Simulation summary

PbK2Se2O8 [R-3m, No. 166], -0.8% biaxial strain in the (11-20) plane by HSE06 => calculated Eg^dir 5.713 eV
Bi4Sr4Rb3K [I4mm, No. 107], +3.6% biaxial strain in the (001) plane by SCAN => calculated Eg^dir 1.044 eV
Al4TeSeS2 [R3m, No. 160] by HSE06+D3(BJ) => calculated Eg^dir 2.052 eV
AgLuBa2O4 [P4/mmm, No. 123] by mBJ => calculated Eg^dir 2.852 eV
Al7N3Sb4 [R3, No. 146], on the lattice of Ga7N3Sb4 by GW (G₀W₀@HSE06) => calculated Eg^dir 1.651 eV
NbLaSr2O6 [Fm-3m, No. 225] by HSE06 => calculated Eg^dir 4.557 eV
K2LiIrCl6 [I4/m], on the lattice of Rb2LiIrCl6 by HSE06 => calculated Eg^dir 3.127 eV
Ge2S3 [R-3], +2% uniaxial strain along [0001] by GAM => calculated Eg^dir 0.713 eV
coesite (silica), +1.2% biaxial strain in the (100) plane by HSE06 => calculated Eg^dir 7.747 eV; vs lab value: unstrained SiO2 (P42/mnm): optical gap 8.75 eV (single crystal, 290 K, optical absorption threshold)
Ga2MgSiN4 [I-42m, No. 121], -3% biaxial strain in the (001) plane by r2SCAN0 => calculated Eg^dir 5.600 eV
Cd5Hg3S8 [P3m1], -3% biaxial strain in the (0001) plane by HSE06 => calculated Eg^dir 1.179 eV, energy relative to the unstrained structure 14.44 meV/atom, mean in-plane stress σ∥ (positive = tensile) -3.025 GPa
AlGa2InO6 [R-3, No. 148], -0.75% biaxial strain in the (0001) plane by HSE06 => calculated Eg^dir 4.835 eV
Sc4C3 [I-43d, No. 220] by HISS => calculated Eg^dir 1.385 eV
Al5As2Sb3 [R3m, No. 160] by evGW@r2SCAN => calculated Eg^dir 1.442 eV
AlCsS2 [C2/c, No. 15], +1.6% uniaxial strain along [010] by PBEsol+D3 => calculated Eg^dir 3.315 eV
lithium peroxide [P42/mnm, No. 136], +1.6% uniaxial strain along [100], other dimensions held by AM05 => calculated Eg^dir 3.345 eV; vs lab value: unstrained LiO (P63/mmc): optical gap 3.0 eV (powder, 295 K, UV/Vis diffuse reflectance)
Ga2In3P3As2 [Imm2, No. 44] by HISS => calculated Eg^dir 1.637 eV
rubidium tantalate [Cmmm, No. 65], on the lattice of KTaO3 by B3LYP => calculated Eg^dir 4.599 eV
MgGa2SnO6 [R3] by HSE06 => calculated Eg^dir 4.492 eV, mh* (harmonic average over directions) 1.549 mₑ
CsYTeSe [R3m] by GW (G₀W₀@PBEsol) => calculated Eg^dir 2.877 eV
Ge4SeTe3 [P4/mmm, No. 123] by N12-SX => calculated Eg^dir 0.356 eV
magnesium germanium arsenide [I-42d, No. 122], on the lattice of MgSiAs2 by PBE0@PBE => calculated Eg^dir 2.210 eV
HgCdSeTe [Pm, No. 6], +0.8% uniaxial strain along [001] by sX-LDA => calculated Eg^dir 0.314 eV
SnS [Cmc21], -1.5% biaxial strain in the (001) plane by r2SCAN+rVV10 => calculated Eg^dir 1.388 eV; vs lab value: unstrained SnS (orthorhombic alpha, Pnma): smallest direct gap 1.5 eV
InGaAlAs3 [Cc] by HSE06 => calculated Eg^dir 1.459 eV
CsHO [Cmc21, No. 36] by r2SCAN+rVV10 => calculated Eg^dir 4.457 eV
alpha-arsenic telluride, -1.5% uniaxial strain along [001] by LDA (remark: doubtful: the gap is so narrow that the bands may be crossed or inverted) => calculated Eg^dir 0.384 eV; vs lab value: unstrained As2Te3 (C2/m): band gap 1.0 eV (298 K)
tungsten trifluoride [C2/m, No. 12] by HSE06 => calculated Eg^dir 1.063 eV
rhombohedral barium titanate, +1.5% uniaxial strain along [11-20] by revTPSS => calculated Eg^dir 2.907 eV; vs lab value: unstrained BaTiO3 (tetragonal, P4mm): smallest direct gap 3.13 eV (single crystal, 298 K, from k^2 extrapolation, optical absorption edge)
zinc-blende gallium antimonide [F-43m, No. 216] by PBE0 => calculated Eg^dir 1.461 eV; vs lab value: band gap 0.7 eV (sphalerite)
CsSiS3 [P-1, No. 2] by optB88-vdW => calculated Eg^dir 2.465 eV
AlSiP [R3m, No. 160], +1.5% biaxial strain in the (11-20) plane by PBEsol0 => calculated Eg^dir 3.209 eV